Computed values

According to DFT (PBEsol), Cs2CuScCl6 (space group P-3m1) (-0.5% biaxial strain in the (11-20) plane) has a lattice constant a of 7.197 Å, a lattice constant c of 5.916 Å, a density of 3.657 g/cm³, a mean distance to the nearest neighbour of 2.703 Å, a shortest distance from Sc to its first shell of neighbours of 2.475 Å and a longest distance from Sc to its first shell of neighbours of 2.477 Å.

At the DFT (PBE) level, simple cubic Ge (space group #221) shows a lattice constant a of 2.707 Å, a density of 6.078 g/cm³ and a mean distance to the nearest neighbour of 2.707 Å. Experiment gives Ge (cubic, Fd-3m) a density of 5.323 g/cm³ (298 K).

According to DFT (PBEsol), WMoP2As2 (space group Cm) (-1% uniaxial strain along [001]) has a lattice constant a of 11.45 Å, a lattice constant b of 3.204 Å, a lattice constant c of 5.078 Å, a density of 8.763 g/cm³, a mean distance to the nearest neighbour of 2.350 Å and a shortest distance from W to its first shell of neighbours of 2.460 Å.

At the DFT (r2SCAN) level, lithium gallium molybdenum oxide (LiGaMo2O8) (space group #2) shows a lattice constant a of 6.718 Å, a lattice constant b of 7.089 Å, a density of 4.215 g/cm³, a mean distance to the nearest neighbour of 1.798 Å, a shortest distance from Li to its first shell of neighbours of 1.969 Å and a longest distance from Li to its first shell of neighbours of 2.232 Å. When it is measured, a = 6.723, b = 7.098, c = 7.258 Å (single crystal, 293 K, single-crystal diffraction, on the paper's own axes). When LiGaMo2O8 (phase not stated) is measured, the density is 4.13 g/cm³ (single crystal).

According to DFT (PBEsol), ordered W0.75Mo0.25Si2 (space group #10) (+1.6% uniaxial strain along [001]) has a lattice constant a of 4.506 Å, a lattice constant b of 4.520 Å, a lattice constant c of 7.961 Å, a density of 8.933 g/cm³, a mean distance to the nearest neighbour of 2.592 Å and a shortest distance from W to its first shell of neighbours of 2.604 Å.

At the DFT (LDA) level, ordered Ga0.6Al0.4P (space group #8) (-1% uniaxial strain along [100]) shows a lattice constant a of 12.57 Å, a lattice constant b of 3.835 Å, a lattice constant c of 9.372 Å, a density of 3.516 g/cm³, a mean distance to the nearest neighbour of 2.333 Å and a shortest distance from P to its first shell of neighbours of 2.328 Å.

At the PBE+D3(BJ) level, Sr3Fe2O5Br2 (space group I4/mmm) shows a lattice constant a of 3.925 Å, a lattice constant c of 25.56 Å, a density of 5.183 g/cm³ and a mean distance to the nearest neighbour of 2.306 Å. In experiments on it, a = 3.955, c = 25.415 Å (diffraction).

At the PBE+D3(BJ) level, MoSeTe (space group #164) shows a lattice constant a of 3.386 Å, a lattice constant c of 13.22 Å, a density of 7.651 g/cm³, a mean distance to the nearest neighbour of 2.597 Å, a shortest distance from Te to its first shell of neighbours of 2.708 Å and a longest distance from Te to its first shell of neighbours of 2.708 Å.

According to DFT (PBE), a sheet of NbO2 has a lattice constant a of 2.976 Å, a mean distance to the nearest neighbour of 2.082 Å, a height between the outermost atoms of 2.354 Å, a shortest distance from Nb to its first shell of neighbours of 2.082 Å and a longest distance from Nb to its first shell of neighbours of 2.082 Å.

According to DFT (r2SCAN), hafnium platinum germanide (HfPtGe2) (space group #31) (+1% biaxial strain in the (001) plane) has a lattice constant a of 3.842 Å, a lattice constant b of 5.859 Å, a lattice constant c of 6.395 Å, a density of 11.97 g/cm³, a mean distance to the nearest neighbour of 2.623 Å and a shortest distance from Ge to its first shell of neighbours of 2.583 Å.

According to DFT (PBEsol), hafnium niobium nitride (HfNb4N5) (space group #71) (at 10 GPa) has a lattice constant a of 3.069 Å, a lattice constant b of 4.325 Å, a lattice constant c of 15.64 Å, a density of 9.918 g/cm³, a mean distance to the nearest neighbour of 2.161 Å and a shortest distance from Hf to its first shell of neighbours of 2.153 Å.

According to DFT (PBE), barium cobalt antimonide (BaCoSb) (space group #62) has a lattice constant a of 8.608 Å, a lattice constant b of 4.284 Å and a lattice constant c of 10.00 Å.